First-principles data

PBEsol run on Li2MgHgN2 [R3m] finished: atomic volume = 11.7 Å^3/atom
PBEsol run on orthorhombic MgGa₂Se₄ [Cmcm] finished: atomic volume = 20.4 Å^3/atom
vdW-DF run on L12-ordered CoPt₃ finished: atomic volume = 15.4 Å^3/atom [expt.: volume = 14.06 Å³/atom (diffraction)]
PET-OMAD-S (machine-learned potential) run on hexagonal Sc₃AgAl₃Ge₂ [P-62m] finished: atomic volume = 17.7 Å^3/atom
vdW-DF2 run on orthorhombic La₂Ni₂AsP [Amm2] finished: atomic volume = 21.7 Å^3/atom
PET-OMAD-S (machine-learned potential) run on half-Heusler ZrPtSn, uniaxial strain ε = +1.5% along [001] finished: atomic volume = 21.3 Å^3/atom
LDA run on tetragonal FeCoNi₂ [P4/mmm], -1% equibiaxial strain in (001) finished: atomic volume = 10.1 Å^3/atom
HSE06 run on Li2InAlSeS3 [P1], -1.6% biaxial strain in the (001) plane finished: atomic volume = 21.8 Å^3/atom
SCAN+rVV10 run on hexagonal RbY₂TlSe₄ [P-6m2] finished: atomic volume = 29.4 Å^3/atom
PET-OMat-S (machine-learned potential) run on trigonal HgZn₅S₄Se₂ [P3m1] finished: atomic volume = 22.4 Å^3/atom
HSE06 run on monoclinic RuAl₇ [P2/m] finished: atomic volume = 15.3 Å^3/atom
PBEsol run on tetragonal BeCdSe₂ [P-4m2] finished: atomic volume = 22.0 Å^3/atom
mBEEF run on rhombohedral K₃RbSeTe [R3m] finished: atomic volume = 43.6 Å^3/atom
optPBE-vdW run on TaPt5 [P2/m] finished: atomic volume = 16.1 Å^3/atom
PBEsol run on orthorhombic SrCaMg₄In₂Sn₂ [Amm2] finished: atomic volume = 26.7 Å^3/atom
PBEsol run on rhombohedral ordered ZnS₀.₅Se₀.₅ [R3m], +1% equibiaxial strain in (0001) finished: atomic volume = 21.0 Å^3/atom